Pb1 S2 Y4 (Cmcm), (130) slab; r2SCAN+rVV10; work function Φ: 3.3 eV
N3 Se1 Tm4 (R-3m), (01-15) slab; r2SCAN; work function Φ: 3.3 eV
NdGa3 (P63/mmc), (10-12) surface; r2SCAN; work function Φ: 3.6 eV
C3 Ti2 V2 (C2/m), (201) slab; PBEsol; work function Φ: 3.7 eV
O1 Ti4 Zn2 (C2/m), (100) slab; r2SCAN; work function Φ: 4.2 eV
Pd5B2 (C2/c), (311) surface; r2SCAN; work function Φ: 4.8 eV
Se1 Zr3 (P4_2/n), (111) slab; r2SCAN; work function Φ: 3.5 eV
Pt2Au13 (P-1), (2-10) surface; r2SCAN; work function Φ: 5.3 eV
Hf2 In2 Rh3 (R3m), (11-20) slab; r2SCAN; work function Φ: 4.2 eV
Au4 In2 La1 (I4/mmm), (001) slab; r2SCAN; work function Φ: 4.2 eV
CoGa4Al (I4/mcm), (100) surface, no spin; r2SCAN; work function Φ: 4.3 eV
Nb2 O6 Ta1 (P4_2/mnm), (001) slab; PBEsol; work function Φ: 3.3 eV
In2 N1 Sr4 (I4_1/amd), (100) slab; r2SCAN; work function Φ: 2.8 eV
Mn3 Ta1 (Fm-3m), (210) slab; r2SCAN; work function Φ: 3.9 eV
FeB-type YNi (Pnma), (001) slab, spin polarization neglected; r2SCAN; work function Φ: 3.0 eV
Ge1 Hf3 (P4_2/n), (100) slab; r2SCAN; work function Φ: 3.6 eV
Be2 Cu1 Ru1 (P4/mmm), (221) slab; r2SCAN; work function Φ: 4.5 eV
Cu4 In1 Mn1 (P6_3mc), (11-20) slab; r2SCAN; work function Φ: 4.2 eV
hexagonal ZrO (P-62m), (10-11) slab; r2SCAN; work function Φ: 3.1 eV
1T-TaS2, (0001) slab; r2SCAN+D4; work function Φ: 5.2 eV [observed: TaS2 (P-3m1): work function = 5.2 eV]
Nb1 Pt1 Si1 (Pnma), (112) slab; r2SCAN; work function Φ: 4.7 eV
CsCl-type RhGa, (211) slab; r2SCAN+rVV10; work function Φ: 4.8 eV
ZrP2 (Pnma), (210) surface; r2SCAN+rVV10; work function Φ: 4.2 eV
Al1 Te2 Zr6 (P-62m), (10-10) slab; PBEsol; work function Φ: 3.6 eV
Au2 Hf1 Pd1 (Pmmn), (001) slab; r2SCAN; work function Φ: 4.5 eV
As1 Hf3 (C2/c), (001) slab; r2SCAN; work function Φ: 3.4 eV
Nb3 Ni1 Si3 (C2/m), (10-1) slab, spin polarization neglected; r2SCAN; work function Φ: 4.1 eV
In9 Ir4 Nd11 (Cmmm), (110) slab; r2SCAN; work function Φ: 3.0 eV
Mg7 Tl5 (Cmmm), (112) slab; r2SCAN+rVV10; work function Φ: 3.8 eV
Ag1 Ca2 Sn2 (C2/m), (10-1) slab; r2SCAN; work function Φ: 3.4 eV
Ti2InC MAX phase, (10-10) slab; r2SCAN+rVV10; work function Φ: 4.1 eV
Au4 Ge1 Mg5 (C2/m), (010) slab; r2SCAN; work function Φ: 4.0 eV